Computed values

PET-OMat-S (machine-learned potential) run on CoBaOSe (Cmcm, no. 63), +2.4% (001) biaxial strain, out-of-plane dimension fixed finished: ΔE vs. the undeformed cell = 8.739 meV per atom, average in-plane normal stress (+ tensile, − compressive) = 2.522 GPa
HSE06@PBE run on BiInSb₄Se₆Te₃, sheet finished: calculated direct band gap = 1.295 eV
SevenNet-l3i5 (machine-learned potential) run on NbSr₂NaS₆ (Fm-3m, no. 225) finished: lowest optical phonon frequency at Γ (imaginary shown as negative) = -115.0 cm^-1
DFT-LDA run on AlBNSb (P3m1, no. 156) (remark: doubtful) finished: average band velocity magnitude at EF = 9.235 10⁵ m/s
DFT (r2SCAN) run on AgHoS₂ (I4₁/amd, no. 141), in the HoAgSe₂ lattice finished: largest local magnetic moment (spin contribution) = 3.884 Bohr magnetons
PET-OMat-S+D3(BJ) (machine-learned potential) run on ordered In₀.₇₅Ga₀.₂₅P₀.₇₅As₀.₂₅ (Pmm2, no. 25), biaxially strained by -2.4% in the (001) plane finished: average volume per atom = 24.2 A^3/atom
HSE06@PBE run on Al₂ZnS₄, sheet finished: electron affinity χ = 3.17 eV
DFT (PBE) run on ordered Sn₁.₅Ge₀.₅C (P3m1, no. 156) finished: E_f = 0.78 eV atom⁻¹
DFT (PBEsol) run on PtGe (F-43m, no. 216) finished: average volume per atom = 21.9 A^3/atom [observed: PtGe (Pnma): volume = 16.08 Å³/atom (diffraction)]
PET-OMat-S (machine-learned potential) run on GeSi2C2Sn (Cm) finished: average volume per atom = 15.4 A^3/atom
DFT (PBEsol) run on BaSrRu2O6 (Amm2) finished: net magnetic moment μ = 0.00 μ_B/atom
rev-vdW-DF2 run on MoSeTe (P6₃mc, no. 186), under an applied pressure of 4 GPa finished: harmonic mean of the directional hole effective masses = 1.010 m_e
DFT (PBEsol) run on ordered Sn₀.₅Ge₀.₅N (I-42d, no. 122) finished: average volume per atom = 14.2 A^3/atom
LDA (VWN) run on CdSe (P6₃/mmc, no. 194) (remark: doubtful) finished: DOS within ~0.4 eV of EF = 0.070 states/eV per atom
DFT (PBEsol) run on AlGaInP₃ (P3m1, no. 156) finished: calculated direct band gap = 1.083 eV
DFT (PBE) run on Ba2ZnMoO6 (Fm-3m) finished: lowest optical phonon frequency at Γ (imaginary shown as negative) = 98.50 cm^-1
DFT (PBEsol) run on TeMoO6 (P4/mmm), at 5 GPa finished: calculated E_gap = 0.00 eV
DFT-LDA run on NbZrLaKO₆ (F-43m, no. 216), under an applied pressure of 2.5 GPa finished: DOS within ~0.2 eV of EF = 0.224 states/eV per atom
DFT (PBE) run on TaBi2SbO10 (P4mm) finished: DOS within ~0.4 eV of EF = 0.236 states/eV per atom
PBE+D3(BJ) run on AgNaSe (P4/nmm, no. 129) finished: lowest optical phonon frequency at Γ (imaginary shown as negative) = 44.36 cm^-1
rev-vdW-DF2 run on SnPbSe₃, sheet, εyy = +2.4%, other strain components zero, y in-plane and ⊥ shortest lattice vector finished: DOS within ~0.2 eV of EF = 0.379 states/eV per atom, ΔE vs. the undeformed cell = 2.515 meV per atom, 2D uniaxial stress σ (positive in tension) = 1.201 N/m
GFN1-xTB (tight binding) run on ordered Ge₀.₁₂₅Si₀.₈₇₅ (Pm, no. 6), in the PbSi₇ lattice finished: elastic Debye temperature θD = 460.6 K
DFT-LDA run on PbZnO₂ (P4mm, no. 99), -3% strain applied along the [100] axis finished: harmonic mean of the directional hole effective masses = 0.698 m_e, ΔE vs. the undeformed cell = 0.816 meV per atom, uniaxial stress (tension positive) = -0.549 GPa
DFT (PBE) run on sphalerite-type CdTe, biaxially strained by -2.4% in the (001) plane finished: lowest optical phonon frequency at Γ (imaginary shown as negative) = 133.7 cm^-1
LAK run on delta-WN (P-6m2) finished: DOS within ~0.2 eV of EF = 0.510 states/eV per atom, average band velocity magnitude at EF = 7.134 10⁵ m/s
DFT (PBE) run on MoSSe, sheet, εyy = +2%, other strain components zero, y in-plane and ⊥ shortest lattice vector (remark: doubtful) finished: electron affinity χ = 4.41 eV
DFT (r2SCAN) run on VNbN₂ (Imm2, no. 44) finished: average volume per atom = 9.8 A^3/atom
SevenNet-l3i5 (machine-learned potential) run on InAl3As4 (R3m), -1.6% biaxial strain in the (0001) plane finished: ΔE vs. the undeformed cell = 4.883 meV per atom, average in-plane normal stress (+ tensile, − compressive) = -1.969 GPa
DFT-LDA run on zinc-blende TaC finished: average volume per atom = 13.5 A^3/atom [observed: TaC (Fm-3m): volume = 11.04 Å³/atom (diffraction)]
PBE+D3 run on Sr2ZnTeO6 (C2/m), +1.5% biaxial strain in the (001) plane finished: calculated direct band gap = 1.413 eV [observed: unstrained Sr2ZnTeO6 (C2/m): band gap = 4.14 eV (powder, 298 K, diffuse reflectance)]
rev-vdW-DF2 run on Bi₆Se₂Te₇ (C2/m, no. 12) finished: electron effective mass = 0.10 m_e
DFT (PBE) run on SnSeTe (P3m1, no. 156), biaxially strained by +2% in the (0001) plane finished: DOS within ~0.2 eV of EF = 0.523 states/eV per atom, average band velocity magnitude at EF = 7.548 10⁵ m/s